crystal	space group	system	theory	remark	result	lab value
hexagonal K3Mo2O7Br	#194	-	PBEsol	-	static dielectric constant 9.6	-
hexagonal Cu2ScAlO4	#187	+3% biaxial strain in the (11-20) plane	PBEsol	-	energy relative to the unstrained cell 22.43 meV/atom; mean in-plane stress, positive in tension 10.47 GPa	-
tetragonal K2BaGeO4	#82	at 3 GPa	PBEsol	-	lattice constant a 6.286 Å; lattice constant c 7.209 Å; density 4.106 g/cm³; mean distance to the nearest neighbour 2.115 Å; shortest distance from Ge to its first shell of neighbours 1.772 Å; longest distance from Ge to its first shell of neighbours 1.772 Å	-
AuCu3-type ScIn3	Pm-3m	-	PET-OMat-S (machine-learned potential)	-	bulk modulus 54 GPa	-
trigonal GaVCSn	#156	-	PET-OMat-S (machine-learned potential)	-	shear modulus (Hill average) 31.52 GPa; Young's modulus (Hill average) 84.63 GPa; elastic constant C11 127.4 GPa; elastic constant C12 75.18 GPa; elastic constant C13 62.44 GPa; elastic constant C33 152.4 GPa	-
tetragonal In2TlAlSb4	#115	-	MACE-MPA-0 (machine-learned potential)	-	elastic constant C44 22.37 GPa; Poisson's ratio (Hill average) 0.324; longitudinal speed of sound in a polycrystal 3.365 km/s; transverse speed of sound in a polycrystal 1.716 km/s; elastic Debye temperature 175.2 K	-
monoclinic ordered K0.5Li0.5HTe	#6	-0.8% uniaxial strain along [001]	optB88-vdW	-	hole mass (harmonic mean over directions) 0.783 m_e	-
orthorhombic silicon carbide	#44	-	PBE+D3(BJ)	-	computed band gap 0.39 eV	SiC (6H, P63mc): band gap = 3.03 eV (0 K, indirect)
tetragonal CaSnO2	#99	-	rev-vdW-DF2	-	volume 17.5 Å³/atom	-
trigonal MnHgSeTe	#156	-	PBEsol	not the ground state	formation energy -0.08 eV/atom	-
tetragonal LaRhGe3	#107	-	WC	-	formation energy -0.82 eV/atom	-
tetragonal Ni5Zn4Sn	#123	-	PET-OMat-S (machine-learned potential)	-	lowest optical phonon at the zone centre (negative if imaginary) 57.89 cm⁻¹	-
rock-salt GeSe	Fm-3m	-	r2SCAN	-	volume 22.0 Å³/atom	GeSe (Pnma): volume = 22.91 Å³/atom (diffraction)
rhombohedral TaRu	#166	-	PBE	doubtful: it includes the strain energy of another functional's geometry	energy relative to the P4/mmm structure 289.4 meV/atom	-
tetragonal titanium orthosilicate	#109	+1.5% biaxial strain in the (100) plane, other dimensions held	PBE	-	hole mass (harmonic mean over directions) 1.675 m_e; energy relative to the unstrained cell 7.921 meV/atom; mean in-plane stress, positive in tension 8.906 GPa	-
cubic VRh3	#221	-	PBEsol	-	bulk modulus 288 GPa	-
monoclinic ordered Ga1.5Al0.5O3	#8	+1% biaxial strain in the (100) plane, other dimensions held	RPBE	-	hole mass (harmonic mean over directions) 3.789 m_e	-
rhombohedral ordered Ge0.25Sn0.75O2	#160	-	AM05	-	volume 27.3 Å³/atom	-
H2PbAlO2F3	P-1	-	HSE06@PBE	-	computed smallest direct gap 6.031 eV	-
hexagonal LaPd5	#191	on the lattice of LaCo5	PBE	-	density of states within about 0.2 eV of the Fermi level 0.590 states/eV per atom	-
2H-copper indium oxide	#194	-3.6% biaxial strain in the (0001) plane, other dimensions held	GW (G₀W₀@PBE)	-	computed band gap 1.76 eV	-
monoclinic ordered Ta0.25Nb0.75Se2	#10	-	PBE	doubtful: it includes the strain energy of another functional's geometry	formation energy -0.79 eV/atom	-
Al4PSb3	Pmm2	-	revPBE+D3	-	hole mass (harmonic mean over directions) 0.336 m_e	-
tetragonal Ag3Na5O4	#139	-	PBE	doubtful	hole mass (harmonic mean over directions) 2.087 m_e	-